Simulation summary

Within r2SCAN+SOC, Ge_Si (site 1 of 2) in Hf2MoPtSi2 in Pmc21, No. 26 (substitution level 1/8) (remark: doubtful: it includes the strain energy of another functional's geometry) is found to have a substitution energy of 0.53 eV.
Within DFT (LDA), the (001) surface of SrTeO4 in C2/c (4.1 Å film) is found to have an ionization potential of 6.12 eV.
Within r2SCAN+D3(BJ), Se_Cd in Ag2CdSiS4 in Pmn21, No. 31 (substitution level 1/4) is found to have a computed widest gap near the Fermi level of 1.684 eV and a computed gap between filled and empty levels of 1.684 eV. Experimentally, undoped Ag2CdSiS4 (Pmn21) has a band gap of 2.56 eV (powder, diffuse reflectance).
Within DFT-HSE06, Sb_Te (next to 6 Sn) in Pb2Sn2SeTe3 in R3m, No. 160 (8.33% Sb doping) is found to have a computed widest gap near the Fermi level of 0.223 eV and a computed gap between filled and empty levels of 0.000 eV.
The (11-20) surface plane of Cd2Zn2S3Te in R3m, No. 160 (6.1 Å thin film) was studied in DFT-HSE06, where its ionization potential equals 6.19 eV.
In3Se4 in R-3m, No. 166 was studied in r2SCAN+D3(BJ), where its density of states within about 0.4 eV of the Fermi level equals 0.170 states/eV per atom.
Within PBEsol+D3(BJ), CsLiCd3O4 in Cm, No. 8 (remark: doubtful: it includes the strain energy of another functional's geometry) is found to have an energy of formation of -1.29 eV per atom.
Va_N⁰ (site 2 of 4) in Sc5InN6 in Pmmm, No. 47 (periodic cell with 24 atoms) was studied in DFT-r2SCAN, where its mean outward shift of the defect site's first shell of neighbours equals 0.032 Å and its largest shift of a host atom equals 0.095 Å.
Within DFT-r2SCAN, the (010) surface of MgCd2Te3 in Cc (20.6 Å film) is found to have an electron affinity of 3.70 eV.
Within DFT-PBEsol, P_O (site 1 of 4) in KLiCd3O4 in Cm, No. 8 (substitution level 1/12) is found to have a net spin moment of the cell of 1 μB and a largest spin moment on one atom of 0.349 μB.
Within DFT-HSE06, ScIn2Ga4AlAs8 in Pm, No. 6 is found to have an energy of mixing from In3Ga4AlAs8 and Sc3Ga4AlAs8 in the Pm structure of 2.813 meV/atom.
The (10-10) surface plane of Ir7Rh2 in P-31m, No. 162 (8.1 Å thin film) was studied in BEEF-vdW (remark: doubtful: it includes the strain energy of another functional's geometry), where its surface energy equals 2.74 J/m².
Within DFT-HSE06, Ge_In (site 3 of 3) in Cu4In3AlSe8 in P1, No. 1 (substitution level 1/6) (remark: doubtful) is found to have a computed widest gap near the Fermi level of 0.649 eV. Measurements on CuIn0.75Al0.25Se2 (alloy, I-42d) find a band gap of 1.25 eV (film, long-wavelength edge of solar-cell quantum efficiency).
A freestanding sheet of Hf3S4Se2 in P31m, No. 157 (thickness of 4 layers) was studied in vdW-DF3-opt2 (remark: doubtful), where its ionization potential equals 6.02 eV.
KGeF2Cl in P21/m, No. 11 was studied in DFT-r2SCAN, where its shear modulus (Hill average) equals 7.14 GPa, its Young's modulus (Hill average) equals 18.07 GPa, its Poisson's ratio (Hill average) equals 0.266, its longitudinal speed of sound in a polycrystal equals 2.828 km/s, its transverse speed of sound in a polycrystal equals 1.597 km/s and its elastic Debye temperature equals 188.8 K.
The (100) surface of YRhAu2 in I-4m2 (8.3 Å film) was studied in DFT-r2SCAN, where its surface energy equals 1.39 J/m².
Within HISS, the (010) surface plane of Sn2STe in Pmc21, No. 26 (4.6 Å thin film) is found to have an ionization potential of 5.82 eV.
A neutral P-on-Ga antisite (site 2 of 2) in In3Ga3Al2P8 in P-4 (32-atom cell) was studied in r2SCAN+D3(BJ) (remark: doubtful), where its net spin moment of the cell equals 0.222 μB and its largest spin moment on one atom equals 0.033 μB.
The (110) surface plane of cubic double perovskite Ba2YMoO6 (11.8 Å thin film) was studied in DFT-r2SCAN, where its surface energy equals 1.35 J/m².
Zr2In in C2/m, No. 12 was studied in r2SCAN+rVV10, where its volume equals 22.5 Å³ per atom.
Zr substituting for Sc (5-fold site) in Sc3AlO6 in C2/m (1 in 12) was studied in optPBE-vdW, where its net spin moment of the cell equals 0.999 μB and its largest spin moment on one atom equals 0.486 μB.
Within PET-OMat-S (machine-learned potential), Pd4Ge4Se3S in P1, No. 1 is found to have a shear modulus (Hill average) of 42.67 GPa, a Young's modulus (Hill average) of 111.7 GPa, a highest zone-centre vibration of the computed cell of 291.3 cm⁻¹, an energy of mixing from PdGeS and PdGeSe in the Pca21 structure of 5.837 meV/atom, a Poisson's ratio (Hill average) of 0.309 and a longitudinal speed of sound in a polycrystal of 4.611 km/s.
CaPbTi2O6 in Amm2, No. 38 was studied in DFT-HSE06, where its computed widest gap near the Fermi level equals 3.559 eV and its computed gap between filled and empty levels equals 3.559 eV.
Within optB88-vdW, InGaF6 in P-31c is found to have a computed widest gap near the Fermi level of 4.393 eV and a computed gap between filled and empty levels of 4.393 eV.